Task: estimate the MVS result for Mn2CoAl3 in P4/mmm (remark: doubtful).
Answer: net moment 0.92 μB per atom

Task: estimate the SCAN+rVV10 result for CaMnO₈Se₂ in C2/m, no. 12.
Answer: net moment 0.42 μB per atom

Task: estimate the PBEsol result for Ag₃Ni₂Zr in P6/mmm, no. 191 (in the ZrNi₂Zn₃ lattice).
Answer: net moment 0.00 μB per atom

Task: estimate the r2SCAN result for Ni₃Pd in I4/mmm, no. 139 (in the Pt₃Pd lattice).
Answer: net moment 0.76 μB per atom
When unstrained Ni0.75Pd0.25 (alloy, Fm-3m) is measured, the saturation moment per atom is 0.59 μB.

Task: estimate the GAM result for Fe₂Ge₂Y in I4/mmm, no. 139 (remark: doubtful: it relaxed to a cell whose proportions differ from the given one's by over 8%).
Answer: net moment 1.05 μB per atom

Q: What does PBEsol give for Fe3Zn in Pm-3m?
A: The net moment is 1.68 μB per atom.

Task: estimate the r2SCAN+rVV10 result for wolframite-type nickel tungstate (remark: not the ground state).
Answer: net moment 0.33 μB per atom

Task: estimate the r2SCAN result for Cd₂Fe₃Si in R3̄m, no. 166 (under biaxial strain of +1.6% in the (0001) plane).
Answer: net moment 1.26 μB per atom

Q: What does B3LYP give for ilmenite nickel titanate in R3̄, no. 148 (uniaxially strained by -1.5% along [0001]) (remark: not the ground state)?
A: The net moment is 0.40 μB per atom.
Experimentally, unstrained NiTiO3 (R-3) has a saturation moment per atom of 0.446 μB (in a saturating field, 1.5 K, pulsed-field magnetisation).

Task: estimate the rVV10+SOC result for TaFePtPd in I-4m2.
Answer: net moment 0.47 μB per atom

Q: What does AM05 give for Co₂MoRu₃ in P6̄m2, no. 187?
A: The net moment is 0.37 μB per atom.

Q: What does r2SCAN give for Ni9GaGe2 in P-3m1?
A: The net moment is 0.12 μB per atom.

Task: estimate the PBEsol result for barium iron tantalate in Fm3̄m, no. 225 (remark: not the ground state).
Answer: net moment 0.50 μB per atom

Q: What does PBEsol give for Al₂EuGaSi in I4mm, no. 107?
A: The net moment is 1.37 μB per atom.

Task: estimate the HSE06 result for F₆GaInMn in P312, no. 149 (under biaxial strain of +1.5% in the (0001) plane).
Answer: net moment 0.56 μB per atom

Q: What does LDA+U give for Ba₂CuNiO₄ in C2/m, no. 12 (biaxially strained by -3% in the (001) plane, cell otherwise fixed)?
A: The net moment is 0.12 μB per atom.